First-principles data

r²SCANh predicts that CoMnCrO₄ (space group #15) has an Eg (r2SCANh) of 1.16 eV.

r²SCANh predicts that Cs2AgCrBr6 (space group Fm-3m) has an Eg (r2SCANh) of 2.14 eV and a minimum direct gap minus fundamental gap from r2SCANh of 0.00 eV.

Experiment gives CrCl3 (R-3) an optical gap of 1.76 eV (single crystal, low-temperature absorbance). r²SCANh predicts that rhombohedral chromic chloride (space group #148) has an Eg (r2SCANh) of 3.54 eV and a minimum direct gap minus fundamental gap from r2SCANh of 0.06 eV.

r²SCANh gives K₆TiTe₄ (space group #186) an Eg (r2SCANh) of 1.40 eV and a minimum direct gap minus fundamental gap from r2SCANh of 0.04 eV.

r²SCANh gives SrLa₃ZnNiO₈ (space group #8) an Eg (r2SCANh) of 2.29 eV and a minimum direct gap minus fundamental gap from r2SCANh of 0.00 eV.

r²SCANh predicts that Li₂FeBO₄ (space group #7) has an Eg (r2SCANh) of 3.80 eV and a minimum direct gap minus fundamental gap from r2SCANh of 0.01 eV.

r²SCANh predicts that Ba₂CrO₄ (space group #62) has an Eg (r2SCANh) of 2.82 eV and a minimum direct gap minus fundamental gap from r2SCANh of 0.00 eV.

r²SCANh predicts that Mn₂Fe₂O₅F₃ (space group #38) has an Eg (r2SCANh) of 1.53 eV and a minimum direct gap minus fundamental gap from r2SCANh of 0.07 eV.

r²SCANh gives NiVO₃ (space group #2) an Eg (r2SCANh) of 1.96 eV and a minimum direct gap minus fundamental gap from r2SCANh of 0.09 eV.

r²SCANh gives Cs2InCrCl6 (space group Fm-3m) an Eg (r2SCANh) of 1.62 eV and a minimum direct gap minus fundamental gap from r2SCANh of 0.00 eV.

r²SCANh gives yttrium chromate(V) (YCrO₄) (space group #88) an Eg (r2SCANh) of 1.45 eV and a minimum direct gap minus fundamental gap from r2SCANh of 0.37 eV.

r²SCANh gives SrCrTeO₆ (space group #5) an Eg (r2SCANh) of 2.18 eV and a minimum direct gap minus fundamental gap from r2SCANh of 0.00 eV.

r²SCANh predicts that Bi₂AlCrO₆ (space group #7) has an Eg (r2SCANh) of 3.41 eV and a minimum direct gap minus fundamental gap from r2SCANh of 0.10 eV.

r²SCANh gives NiFeO(PO4) (space group C2/c) an Eg (r2SCANh) of 2.51 eV and a minimum direct gap minus fundamental gap from r2SCANh of 0.00 eV.

r²SCANh gives Fe₂O(PO₄) (space group #109) an Eg (r2SCANh) of 0.79 eV.

r²SCANh gives Ni₂MnCl₆ (space group #58) an Eg (r2SCANh) of 2.91 eV and a minimum direct gap minus fundamental gap from r2SCANh of 0.02 eV.

r²SCANh predicts that Li₄TiS₄ (space group #121) has an Eg (r2SCANh) of 3.38 eV.

r²SCANh predicts that NiVOF₅ (space group #7) has an Eg (r2SCANh) of 2.21 eV and a minimum direct gap minus fundamental gap from r2SCANh of 0.00 eV.

r²SCANh gives ferrosoferric oxide (Fe₃O₄) (space group #74) an Eg (r2SCANh) of 0.27 eV and a minimum direct gap minus fundamental gap from r2SCANh of 0.16 eV.

r²SCANh predicts that Na₃Fe₅O₈ (space group #81) has an Eg (r2SCANh) of 1.47 eV and a minimum direct gap minus fundamental gap from r2SCANh of 0.30 eV.

r²SCANh predicts that MgMnVTe3 (space group P-6m2) has an Eg (r2SCANh) of 1.68 eV and a minimum direct gap minus fundamental gap from r2SCANh of 0.51 eV.

r²SCANh gives ZrMoBr2Cl6 (space group P2) an Eg (r2SCANh) of 1.50 eV and a minimum direct gap minus fundamental gap from r2SCANh of 0.02 eV.

r²SCANh gives FeCrRh₂O₆ (space group #146) an Eg (r2SCANh) of 2.02 eV and a minimum direct gap minus fundamental gap from r2SCANh of 0.14 eV.

r²SCANh predicts that SrCrO₂ (space group #123) has an Eg (r2SCANh) of 1.69 eV and a minimum direct gap minus fundamental gap from r2SCANh of 0.51 eV.